Measurements on GaP (P63mc) find a band gap of 2.19 eV (nanostructure, film, 10 K, photoluminescence excitation). According to WC, hexagonal GaP (-1.5% isotropic strain within the (0001) plane) has a calculated smallest direct gap of 1.513 eV.
At the PBE+D3(BJ) level, monoclinic S5 Se3 Sn4 (Cm) (Cm-ordered, unlike-pair fraction 46%) shows a density of 5.109 g/cm³, a mean distance to the nearest neighbour of 2.624 Å, a lattice constant a of 24.37 Å, a lattice constant b of 3.735 Å, a lattice constant c of 6.459 Å and a β of the conventional cell of 105.4 °.
At the DFT-PBE level, rhombohedral Al1 N4 Sc3 (R-3m) (-0.5% [11-20] uniaxial strain) shows a volume of 10.7 Å³ per atom.
According to DFT-r2SCAN, triclinic Al2 In1 Sb3 (P1) (+1.5% [001] uniaxial strain) has a volume of 31.5 Å³ per atom.
At the SevenNet-l3i5+D3(BJ) (machine-learned potential) level, Hf4ZrSe10 (P-3m1) (-1.6% biaxial strain in the (0001) plane) shows an energy relative to the unstrained cell of 4.722 meV/atom and a mean in-plane stress, positive in tension of -1.965 GPa.
According to PBE+U, KNaNiF4 (Fmm2) has a calculated band gap of 4.95 eV.
According to DFT-PBEsol, orthorhombic Ag1 Co1 (Cmmm) has a density of states within about 0.2 eV of the Fermi level of 1.161 states/eV per atom, a mean Fermi velocity of 3.080 10⁵ m/s, a spin polarisation near the Fermi level of -75.48 % and a largest spin moment on one atom of 1.744 μB.
According to DFT-r2SCAN, Ga3AlN4 (P3m1) (+3% biaxial strain in the (0001) plane) has a lowest optical phonon at the zone centre (negative if imaginary) of 113.8 cm⁻¹.
At the DFT-r2SCAN level, tetragonal Cu1 Fe6 Pt1 (P4/mmm) (lattice parameters set to Fe6PtAu values) shows a calculated band gap of 0.00 eV.
When Ba1 O6 Sr1 Ti2 (alloy, Pm-3m) is measured, the smallest direct gap is 3.96 eV (film, optical transmittance). At the DFT-HSE06 level, orthorhombic Ba1 O6 Sr1 Ti2 (Amm2) shows a calculated smallest direct gap of 3.789 eV.
At the DFT-PBE level, tetragonal Ba4 Bi1 Sb1 (I4mm) (-0.8% isotropic strain within the (001) plane) shows a volume of 44.9 Å³ per atom.
According to EAM (force field), tetragonal Al2 Cu1 (I4/mcm) (at 9 GPa) has an enthalpy relative to the I4/mmm structure of 85.66 meV/atom.
At the DFT-PBEsol level, orthorhombic Na2 O3 Te1 (Pma2) shows a hole mass (harmonic mean over directions) of 1.822 m_e.
According to PBE+U, Gd2ZnSb2 (Ibam) has a largest spin moment on one atom of 6.960 μB.
In the lab, AlAsO4 (P3121) shows a volume of 13.68 Å³/atom (diffraction). At the PET-OMat-S (machine-learned potential) level, AlAsO4 (P3121) shows a volume of 14.6 Å³ per atom.
At the DFT-PBEsol level, TiTaC2 (P4/mmm) shows a volume of 10.5 Å³ per atom.